DFT results

1. AuCuMg4 in No. 97: HSE lowest optical phonon frequency at Γ (imaginary shown as negative) 104.7 cm⁻¹
2. GePbSi4 in No. 8: HSE (remark: doubtful: it includes the strain energy of another functional's geometry) enthalpy of formation 0.17 eV atom⁻¹
3. Al2AsIn2PSb2 in No. 5: PET-OMAD-S (machine-learned potential) enthalpy of formation -0.20 eV atom⁻¹
4. L12 NbRh3, biaxial ε∥ = -3%, (110) plane: HSE volume 13.7 A^3/atom [measured: unstrained NbRh3 (Pm-3m): volume = 14.43 Å³/atom (diffraction)]
5. CdHgSe5Zn3 in No. 160: GGA-PBEsol single-crystal elastic constant C33 106.5 GPa, single-crystal elastic constant C44 18.45 GPa, VRH Poisson's ratio 0.337, polycrystalline P-wave velocity 3.760 km/s, polycrystalline transverse sound velocity 1.863 km/s, θD from the mean sound velocity 213.7 K
6. FHOTh in No. 166: rVV10 compression modulus 65 GPa
7. Al3Ti in No. 2: PBEsol+DMFT largest long-lived d-shell local moment in the paramagnetic state 0.131 μB, largest unscreened (instantaneous) d-shell local moment 1.667 μB, quasiparticle mass enhancement 1.133
8. Cl4In2RbTl in No. 10, biaxial ε∥ = +1.2%, (010) plane: r²SCAN volume 34.0 A^3/atom
9. S3Sc2 in No. 167, biaxial ε∥ = -0.8%, (11-20) plane: RS-DDH theoretical bandgap 2.51 eV [measured: unstrained S3Sc2 (Fddd): band gap = 2.78 eV]
10. MnV2 in No. 139, biaxial ε∥ = -1%, (110) plane: r²SCAN length of lattice vector a 2.873 Å, length of lattice vector c 8.721 Å, ρ_calc 7.237 g/cc, ⟨dNN⟩ 2.451 Å, min. Mn–1NN distance 2.451 Å, maximum first-shell Mn–neighbour separation r_max 2.483 Å
11. CsO3RbSn2 in No. 166, -2.4% (10-10) biaxial strain, out-of-plane dimension fixed: HSE theoretical minimum direct band gap 1.695 eV, strain energy 5.567 meV/atom, half-trace of the in-plane stress tensor (compression negative) -1.544 GPa
12. In6NP5 in No. 25: PET-OMat-S (machine-learned potential) isotropic shear modulus μ (Hill approximation) 32.53 GPa, modulus of elasticity (Hill average) 83.35 GPa, VRH Poisson's ratio 0.281, empirically predicted hardness HV 4.913 GPa, polycrystalline P-wave velocity 4.689 km/s, polycrystalline transverse sound velocity 2.588 km/s
13. B2GaP3 in No. 156: HSE theoretical minimum direct band gap 2.019 eV, orientationally averaged effective hole mass (harmonic average) 0.281 mₑ, isotropic shear modulus μ (Hill approximation) 107.0 GPa, modulus of elasticity (Hill average) 252.2 GPa, single-crystal elastic constant C11 271.3 GPa, single-crystal elastic constant C12 50.40 GPa
14. LiBaF3 in Pm-3m: GGA-PBEsol (remark: doubtful) orientationally averaged effective hole mass (harmonic average) 1.697 mₑ
15. CuGe2Sb3 in No. 44: PET-MAD-S 1.6 (machine-learned potential) (remark: metallic, and in good metals electrons carry most of the heat; the lattice part leaves out scattering by electrons, so may be too high) lowest optical phonon frequency at Γ (imaginary shown as negative) 55.63 cm⁻¹, mean κ_lat (T = 300 K) 13.01 W m⁻¹ K⁻¹, average κL at room temperature (isotopically pure) 13.27 W m⁻¹ K⁻¹
16. Al4AsNP2 in No. 160: r²SCAN ρ_calc 2.924 g/cc, ⟨dNN⟩ 2.202 Å, length of lattice vector a 3.724 Å, average distance from the Al site to the atoms in its nearest-neighbour shell 2.272 Å